- barium strontium iron selenide (BaSrFe$_{4}$Se$_{6}$) (Amm2), ferromagnetic (001) planes stacked antiferromagnetically: DFT-PBE net spin moment 0.00 μB per atom
- silver telluride (Ag$_{2}$Te) (Cmce): DFT (LDA) (remark: doubtful: it includes the strain energy of another functional's geometry) ΔH$_{f}$ 0.09 eV per atom [experiment: Ag2Te (P21/c): formation enthalpy -37.22 kJ/mol (tabulated standard enthalpy of formation)]
- B1 PbTe: DFT-PBEsol average volume per atom 33.2 A^3/atom [experiment: volume 33.36 Å³/atom (120 K, diffraction)]
- GaTe (P63/mmc): DFT-r2SCAN (remark: doubtful: it includes the strain energy of another functional's geometry) total energy with respect to the P$\bar{6}$m2 structure 254.0 meV atom⁻¹
- B$_{3}$PSb$_{2}$ (P3m1), (0001) biaxial strain, ε = -1%: DFT-PBEsol directionally averaged hole effective mass (harmonic mean) 0.238 m_e, total energy per atom referenced to zero strain 3.050 meV atom⁻¹, average in-plane stress (tensile positive) -3.096 GPa
- lutetium nickel silicide (Lu$_{2}$Ni$_{3}$Si$_{5}$) (Ibam), ε_[010] = +1%, uniaxial: DFT-PBE average volume per atom 14.7 A^3/atom
- ZrTa2C3 (P-3m1), +0.8% uniaxial strain along [0001]: DFT-r2SCAN average transverse strain -0.194 %
- chromium aluminum tin carbide (Cr$_{4}$AlSnC$_{2}$) (P$\bar{6}$m2), (0001) biaxial strain, ε = -2.4%: PBE+D2 net spin moment 0.08 μB per atom
- hafnium niobium titanium oxide (HfNbTi$_{2}$O$_{8}$) (Cmmm): DFT-r2SCAN ΔH$_{f}$ -3.27 eV per atom
- rubidium lithium tantalum oxide (RbLiTa$_{2}$O$_{6}$) (R32): MACE-MPA-0 (machine-learned potential) (remark: without LO-TO splitting) highest Γ-point phonon frequency 892 1/cm
- C15 NbCo$_{2}$, (001) biaxial strain, ε = +1%: DFT-PBE near-Fermi-level density of states (DOS, window half-width ≈ 0.2 eV) 1.673 states/eV per atom, total energy per atom referenced to zero strain 2.704 meV atom⁻¹, average in-plane stress (tensile positive) 3.549 GPa
- tungsten titanium oxide (WTiO$_{4}$) (Pmn2$_{1}$), P = 6 GPa: DFT-r2SCAN average volume per atom 10.6 A^3/atom
- MnNiSSe (Pmc21), +1% uniaxial strain along [100]: DFT-PBEsol first-shell Se bond distance (max.) 2.474 Å
- manganese cobalt gallium antimonide (Mn$_{3}$Co$_{6}$Ga$_{2}$Sb) (P$\bar{3}$m1): DFT-r2SCAN net spin moment 1.23 μB per atom
- SbPO5 (C2/c), +1.2% shear strain between [010] and [100]: DFT (LDA) directionally averaged hole effective mass (harmonic mean) 2.614 m_e, total energy per atom referenced to zero strain 0.258 meV atom⁻¹, shear stress component 0.562 GPa
- TaSiC$_{2}$ (P3m1): DFT (LDA) average volume per atom 12.0 A^3/atom
- intermetallic PtCu$_{2}$Al (R3m): rSCAN (remark: doubtful: it includes the strain energy of another functional's geometry) ΔH$_{f}$ -0.43 eV per atom
- yttrium lutetium oxide (YLuO$_{3}$) (P6$_{3}$/mmc), ε_[0001] = -1.2%, uniaxial: DFT-PBEsol theoretical band gap E$_{g}$ 3.02 eV
- V$_{4}$C$_{3}$N (Pm$\bar{3}$m), in the Ti$_{4}$C$_{3}$N lattice: DFT-PBEsol average nearest-neighbor distance 2.138 Å, avg. NN distance at the V site (6 neighbors) 2.138 Å
- Cd$_{3}$Mg$_{4}$S$_{4}$Se$_{3}$ (R3m): DFT-PBEsol directionally averaged hole effective mass (harmonic mean) 0.436 m_e
- SrCaPCl (P4/mmm): rSCAN theoretical minimum direct band gap 0.344 eV
- hafnium cobalt iridium antimonide (Hf$_{4}$CoIr$_{3}$Sb$_{4}$) (P$\bar{4}$3m): DFT-r2SCAN directionally averaged hole effective mass (harmonic mean) 0.331 m_e
- hafnium zirconium carbide (Hf$_{2}$ZrC$_{3}$) (C2/m): DFT-PBE near-Fermi-level density of states (DOS, window half-width ≈ 0.4 eV) 0.146 states/eV per atom
- intermetallic Co$_{3}$Cu$_{2}$ (C2/m), (100) biaxial strain, ε = +0.8%: DFT-PBEsol average volume per atom 10.9 A^3/atom
- iron cobalt silicide (FeCoSi$_{4}$) (R$\bar{3}$m), P = 15 GPa: rev-vdW-DF2 average volume per atom 12.0 A^3/atom
- cesium niobium tungsten oxide (CsNbWO$_{6}$) (Imma), +4.5% biaxial strain in (100), no Poisson relaxation: DFT (LDA) directionally averaged hole effective mass (harmonic mean) 1.736 m_e
- gold silicide (AuSi$_{4}$) (Ccce): DFT-PBEsol ΔH$_{f}$ 0.17 eV per atom
- MoPBr (P$\bar{6}$m2): PET-OMat-S (machine-learned potential) (remark: doubtful: it includes the strain energy of another functional's geometry) ΔH$_{f}$ 0.04 eV per atom
- rutile ReO$_{2}$: MS2 (remark: doubtful: it includes the strain energy of another functional's geometry) ΔH$_{f}$ -1.34 eV per atom [experiment: ReO2 (phase not stated): formation enthalpy -425 kJ/mol]
- In$_{7}$P$_{5}$As$_{2}$ (Imm2), Imm2 chemical order, 43% hetero-pairs: DFT-PBE (remark: doubtful: it includes the strain energy of another functional's geometry) energy measured from that of the Imm2 ordering with an unlike-pair fraction of 29% 0.219 meV atom⁻¹
- palladium zinc lead oxide (PdZnPb$_{2}$O$_{6}$) (R3): DFT-r2SCAN (remark: doubtful: it includes the strain energy of another functional's geometry) ΔH$_{f}$ -1.04 eV per atom
- SeBr (Aea2), +0.8% biaxial strain in the (010) plane: rev-vdW-DF2 average volume per atom 28.9 A^3/atom [experiment: unstrained SeBr (Aea2): volume 31.48 Å³/atom (diffraction)]